PBEsol gives Ba2AgP (barium silver phosphide) (R-3m, no. 166) a mh* (harmonic average over directions) of 0.935 m₀, a VRH shear modulus G of 12.45 GPa, a VRH Young's modulus of 31.87 GPa, a C11 of 44.06 GPa and a C12 of 14.46 GPa. HSE06 gives intermetallic TiV2Ru (F-43m, no. 216) (remark: doubtful: it includes the strain energy of another functional's geometry) a heat of formation of -0.3 eV/atom. PBEsol+D3 predicts that BrO4P3 (P4/mmm, no. 123) has an atomic volume of 12 A^3/atom. PBEsol predicts that PbN3Cl (P21/m) has an atomic volume of 17 A^3/atom. MACE-MPA-0 (machine-learned potential) predicts that 1T-PdSe2 (+1% [0001] uniaxial strain) has an atomic volume of 21 A^3/atom. Experiment gives unstrained PdSe2 (Pbca) a volume of 21.20 Å³/atom (diffraction). r2SCAN gives intermetallic KMg2Cd2Bi3 (R-3m, no. 166) a calculated density of 5.989 g/cm³, an average nearest-neighbor distance ⟨dNN⟩ of 2.990 Å, a unit-cell edge length a of 4.846 Å, a unit-cell parameter c of 38.42 Å and an average first-shell bond length around the Bi site of 3.006 Å. r2SCAN+D3(BJ) predicts that ordered InSe0.5S2.5 (P1, no. 1) has a mean interatomic distance between sulfur and its 2 nearest neighbouring atoms of 2.355 Å. PET-OMat-S (machine-learned potential) predicts that intermetallic LiIn5 (P4/mmm, no. 123) has a bulk modulus B of 33 GPa.